Calculated properties

Mn3Pd (Pmm2)
functional: DFT-r2SCAN
remark: doubtful: it includes the strain energy of another functional's geometry
formation energy from the elements: 0.55 eV atom⁻¹

rhombohedral GaScO3 (R3m)
functional: DFT-r2SCAN
remark: doubtful: it includes the strain energy of another functional's geometry
formation energy from the elements: -2.68 eV atom⁻¹

trigonal ScYAl2O6 (P-3m1)
functional: B3LYP
calculated band gap Eg: 6.16 eV

cristobalite-type BPO4 (I-4), -2% biaxial strain in the (001) plane
functional: PBE+D3(BJ)
volume: 10.3 Å³ per atom
measured: unstrained BPO4 (I-4): volume 10.38 Å³/atom (diffraction)

monoclinic Ta3VO10 (Pm), -0.75% biaxial strain parallel to (100)
functional: DFT-r2SCAN
energy difference ΔE with respect to the unstrained lattice: 2.102 meV atom⁻¹
half-trace of the in-plane stress tensor (compression negative): -3.376 GPa

trigonal ZrGeSi2O8 (P3m1)
functional: DFT-PBE
harmonic average of the effective mass of holes over crystal directions: 1.864 mₑ

tetragonal ScInN2 (P4/mmm), under uniaxial strain of +3.6% in the [110] direction, other dimensions fixed
functional: DFT-HSE06
calculated band gap Eg: 1.06 eV

anatase HfO2 (I41/amd), -1% biaxial strain in the (001) plane
functional: DFT-PBEsol
lowest optical-branch frequency at the BZ center (negative for an imaginary mode): 116.2 cm⁻¹

cubic SrSnO3 (Pm-3m)
functional: DFT-PBE
ρ: 6.074 g/cm³
mean nearest-neighbour (NN) spacing: 2.226 Å
lattice parameter along the a axis: 4.112 Å
Sn-site bond length averaged over the 6 nearest neighbours: 2.056 Å
measured: SrSnO3 (orthorhombic, Pnma): density 6.56 g/cm³ (powder, X-ray density)

hexagonal InGaSSe (P-6m2)
functional: rSCAN
calculated min. direct gap: 0.980 eV

HfZr4C2N3 (R3m), at 8 GPa
functional: DFT-PBE
volume: 12.1 Å³ per atom

monoclinic Pb5Se4Te (C2/m)
functional: DFT-PBEsol
formation energy from the elements: -0.49 eV atom⁻¹

trigonal W2S3Se (P3m1)
functional: rev-vdW-DF2
formation energy from the elements: -0.59 eV atom⁻¹

trigonal sulfur (P3121)
functional: DFT-HSE06
calculated min. direct gap: 3.282 eV

TaTiMo2Se8, sheet
functional: DFT-PBE
mean nearest-neighbour (NN) spacing: 2.554 Å
out-of-plane distance between the outermost atoms: 3.345 Å
lattice parameter along the a axis: 6.781 Å
cell parameter along the b axis: 11.86 Å
Ti-site bond length averaged over the 6 nearest neighbours: 2.573 Å

hexagonal Ba3BPO3 (P63/mmc), +2% biaxial strain in (0001), no Poisson relaxation
functional: DFT-PBE
energy difference ΔE with respect to the unstrained lattice: 7.675 meV atom⁻¹
half-trace of the in-plane stress tensor (compression negative): 2.504 GPa